Calculated properties

Compound & Symmetry & Theory & Isotropic modulus of rigidity [GPa] & Aggregate Young's modulus [GPa] & Aggregate Poisson's ratio & Single-crystal elastic constant C11 [GPa] & Single-crystal elastic constant C12 [GPa] & Single-crystal elastic constant C13 [GPa] & experiment \\
\hline
stibnite Sb2S3 & Pnma & BEEF-vdW & 9.72 & 24.5 & 0.261 & 15.6 & 9.4 & 7.7 & - \\
zircon-type LuPO4 & I41/amd & DFT (PBE) & 67.2 & 174 & 0.294 & 254 & 28.3 & 97.2 & shear modulus 73.3 GPa (Hill average of elastic constants measured by Brillouin scattering), Young's modulus 192.1 GPa (Hill average of elastic constants measured by Brillouin scattering), Poisson's ratio 0.31 (Hill average of elastic constants measured by Brillouin scattering), C11 320 GPa (Brillouin scattering), C12 36 GPa (Brillouin scattering), C13 115 GPa (Brillouin scattering) \\
NaVSi$_{2}$O$_{6}$ & C2/c & BEEF-vdW & 67.2 & 168 & 0.247 & 204 & 81.6 & 46.7 & - \\
hcp Tb & P63/mmc & DFT (PBEsol) & 24.6 & 61.6 & 0.254 & 73.9 & 22.0 & 25.0 & shear modulus 22.8 GPa (low reliability), Young's modulus 57.47 GPa, Poisson's ratio 0.264, C11 69.2 GPa (single crystal), C12 25 GPa (single crystal), C13 21.79 GPa (α, close-packed hexagonal, single crystal, 300 K) \\